{"formula": "CsKPdGe2", "sg": "P-6m2, no. 187", "xc": "r2SCAN", "ΔEf [eV atom⁻¹]": -0.13}
{"formula": "Ta2Pt", "sg": "I4/mcm, no. 140", "xc": "PET-OMat-S (machine-learned potential)", "lowest zone-centre optic mode frequency (negative when imaginary) [cm-1]": 73.00}
{"formula": "orthorhombic perovskite BiInO3", "sg": "Pna21, no. 33", "xc": "HSE06", "remark": "without LO-TO splitting", "highest Γ-point phonon frequency [cm-1]": 607}
{"formula": "CsLiCdSe2", "sg": "I-4m2, no. 119", "xc": "RS-DDH", "computed band gap [eV]": 2.92}
{"formula": "TiSn2C3", "sg": "P63mc, no. 186", "xc": "TASK", "hole effective mass (harmonic mean over directions) [m_0]": 0.471}
{"formula": "Zr5Ag", "sg": "P4/mmm", "xc": "r2SCAN", "c-axis resistivity–mean free path product [10⁻¹⁶ Ω m²]": 26.02}
{"formula": "InGa3P2As2", "sg": "R3m", "xc": "HISS", "atomic volume [A^3/atom]": 22.5}
{"formula": "LiSe5S3", "sg": "P1, no. 1", "xc": "PBEsol+D3(BJ)+SOC", "electronic DOS in a window of about ±0.4 eV centered on the Fermi energy [states/eV per atom]": 0.280}
{"formula": "Zr2N2Se", "sg": "P63/mmc, no. 194", "case": "(0001) biaxial strain, ε∥ = +1%, ε⊥ = 0", "xc": "r2SCAN", "remark": "without LO-TO splitting", "highest Γ-point phonon frequency [cm-1]": 649}
{"formula": "NiPSe3", "sg": "C2/m", "xc": "rVV10", "remark": "not the ground state", "lowest zone-centre optic mode frequency (negative when imaginary) [cm-1]": 68.92}
{"formula": "Zn5S3SeTe", "sg": "Imm2, no. 44", "xc": "PET-MAD-S 1.6 (machine-learned potential)", "ΔEf [eV atom⁻¹]": -0.87}
{"formula": "alpha-SnS", "sg": "Pnma", "case": "+3% biaxial strain in the (100) plane, other dimensions held", "xc": "GW (G0W0@HSE06)", "remark": "doubtful: the result may owe much to the strain of another method's geometry", "computed Eg (direct) [eV]": 2.128, "experiment": "unstrained SnS (orthorhombic puckered-layer (Pmcn), Pnma): smallest direct gap = 1.28 eV (300 K, polarized reflection/transmission)"}
{"formula": "Hf4Mn", "sg": "I4/m, no. 87", "case": "in the Ta4Mn lattice", "xc": "PET-OMat-S (machine-learned potential)", "remark": "without LO-TO splitting", "highest Γ-point phonon frequency [cm-1]": 226}
{"formula": "K3RbCdAs2", "sg": "R3m", "xc": "r2SCAN", "calculated density [g/cm3]": 2.785, "mean nearest-neighbour distance [angstrom]": 3.007, "a-axis length [angstrom]": 5.884, "unit-cell edge length c [angstrom]": 27.74, "average of the 2 shortest interatomic distances from the Cd site [angstrom]": 2.485}
{"formula": "InSe", "sg": "C2/m", "case": "+1.5% biaxial strain in the (100) plane", "xc": "rVV10", "remark": "doubtful: it relaxed to a cell whose proportions differ from the given one's by over 8%; without LO-TO splitting", "highest Γ-point phonon frequency [cm-1]": 201, "experiment": "unstrained InSe (gamma (layered), R3m): highest zone-centre phonon = 227 cm⁻¹ (Raman)"}
{"formula": "Mg2HfIn", "sg": "P4/mmm", "xc": "LDA", "ΔEf [eV atom⁻¹]": -0.14}